InSiHS in No. 11; r2SCAN+rVV10; m*_DOS,e 0.38 m_e; lightest principal electron mass 0.27 m_e; heaviest principal electron mass 1.07 m_e; energy of the next band above the CBM at the same k-point, relative to the CBM 0.12 eV; hole DOS mass 0.93 m_e; lowest hole effective mass in any crystal direction 0.28 m_e
Ba4Bi3Po5 in No. 164; r2SCAN+rVV10; enthalpy of formation -1.17 eV atom⁻¹
ZnCN2 in P42/mmc; DFT-HSE06; calculated VBM–CBM gap 3.42 eV; vs lab value: ZnCN2 (I-42d): band gap = 4.32 eV (indirect gap)
YGe2Br6F in No. 187; r2SCAN+rVV10; mean atomic volume 30.1 Å^3/atom
TiCu2Si2 in No. 139; r2SCAN+rVV10; volumetric mass density 5.76 g/cc; atomization energy per atom 4.87 eV atom⁻¹; density of states at the Fermi level 0.219 per eV per atom
KLaSe2 in No. 166, temperature: 300, mass of: K, mass: 23.0; Boltzmann equation in r2SCAN+rVV10, with K's mass set to 23; relative coherence contribution to the lattice thermal conductivity at 300 K (BTE, r2SCAN, one element's mass changed) 2 %; four-phonon contribution to the total scattering rate of heat-carrying phonons at 300 K with one element's mass modified (BTE, r2SCAN) 12 %; mean free path above which phonons carry half of the heat at 300 K (Boltzmann transport equation, r²SCAN, altered mass for one element) 28.1 nm
RbAgNb2O6 in No. 160; DFT-r2SCAN; volumetric mass density 6.03 g/cc; energy relative to the most stable decomposition products 44 meV/atom; atomization energy per atom 5.72 eV atom⁻¹
CsCl-type LaMg; DFT-r2SCAN; enthalpy of formation -0.12 eV atom⁻¹; vs lab value: formation enthalpy = -24.3 kJ/mol (β-brass type, 292 K)
Ge2ICl3 in No. 11; r2SCAN+rVV10 with independent particles and HSE06's gap, at long wavelengths; static birefringence Δn (IPA) 0.302; index of refraction n(λ → ∞) at the independent-particle level 2.27
Sr3CaPt in Pm-3m; r2SCAN, from the optical spectrum; ħω_p (Drude) 2.97 eV
LaIrGe in No. 109; DFT-r2SCAN; volumetric mass density 9.80 g/cc; energy relative to the most stable decomposition products 6 meV/atom; density of states at the Fermi level 0.39 per eV per atom
Pb2HgI6 in No. 2; r2SCAN+rVV10; volumetric mass density 6.11 g/cc; energy relative to the most stable decomposition products 16 meV/atom; atomization energy per atom 2.32 eV atom⁻¹
ZnB28N28 in No. 150; r2SCAN+D4; volumetric mass density 2.01 g/cc; energy relative to the most stable decomposition products 39 meV/atom
Zn2BeSi2O7 in No. 113; DFT-r2SCAN; calculated Eg^dir 3.53 eV
BaCd5 in P6/mmm; DFT-PBEsol; volumetric mass density 7.64 g/cc; density of states at the Fermi level 0.43 per eV per atom
half-Heusler LiMgP in No. 216, start: r²SCAN; GW (G0W0 from r2SCAN); calculated VBM–CBM gap 2.74 eV; vs lab value: band gap = 2.3 eV (cubic MgAgAs type (C1b, half-Heusler), powder, 300 K, UV-Vis diffuse reflectance)
MoReAl2Ge2 in P4mm; DFT-r2SCAN; net magnetic moment μ 0.00 Bohr magnetons per atom
NiCu2Zn in No. 123, pair: Cu Ni; a learned potential; energy cost of the most favorable two-atom site exchange (ML potential) 0.17 eV; ML-potential energy of the most stable other small-cell ordering relative to this one 10 meV/atom
α-zinc(II) chloride; r2SCAN+rVV10; pressure coefficient of the mean refractive index 42.68 10⁻³ per GPa; max. stress optical coefficient (SOC) 28.7 per TPa; maximum acousto-optical figure of merit n⁶p²/(ρv³) for longitudinal sound waves 37.03 10⁻¹⁵ s³/kg; maximum Brillouin figure of merit n⁷p²/(ρv) 439.8 10⁻⁹ m² s/kg
Pb2OSe in No. 59; r2SCAN+rVV10; mean atomic volume 25.3 Å^3/atom
Hg4TaCl6 in No. 12; r2SCAN+rVV10, for the best-conducting or the mean polarisation; ħω at interband Im ε = 1 (best-conducting or mean polarization) 1.11 eV; lowest plasmon resonance energy (max-conductivity or avg. polarization) 2.84 eV
MgMoO4 in Cmcm; r2SCAN+rVV10; volumetric mass density 3.97 g/cc; energy relative to the most stable decomposition products 23 meV/atom; atomization energy per atom 5.71 eV atom⁻¹
Lu2PS in No. 123; DFT-r2SCAN; mean atomic volume 20.1 Å^3/atom
GaI in Cmcm; DFT-HSE06; calculated VBM–CBM gap 2.04 eV
AuTe2Br in Cmcm; rev-vdW-DF2; mean atomic volume 28.6 Å^3/atom
ZrRu2Zn in Fm-3m; r2SCAN+rVV10, from the optical spectrum; ħω_p (Drude) 4.72 eV
dilithium diselenide (Li2Se2) in No. 194; DFT-HSE06; calculated Eg^dir 1.09 eV
Sr2CuSiH2 in R3m; DFT-r2SCAN; net magnetic moment μ 0.00 Bohr magnetons per atom
LaPt in No. 225; r2SCAN+rVV10; volumetric mass density 10.43 g/cc; atomization energy per atom 6.36 eV atom⁻¹; density of states at the Fermi level 0.514 per eV per atom
Na5LaW4O16 in I41/a; DFT-r2SCAN; mean atomic volume 14.5 Å^3/atom; vs lab value: volume = 15.02 Å³/atom (300 K, diffraction)
MgTiCl6 in No. 148; r2SCAN+rVV10 with independent particles and G0W0's gap, where absorption reaches 1 per μm (remark: by direct transitions alone, 0.10 eV above the indirect gap); absorption onset (α = 1 μm⁻¹) 3.88 eV
Rh3Pd3Pt4H2 in No. 115; DFT-r2SCAN; calculated VBM–CBM gap 0.00 eV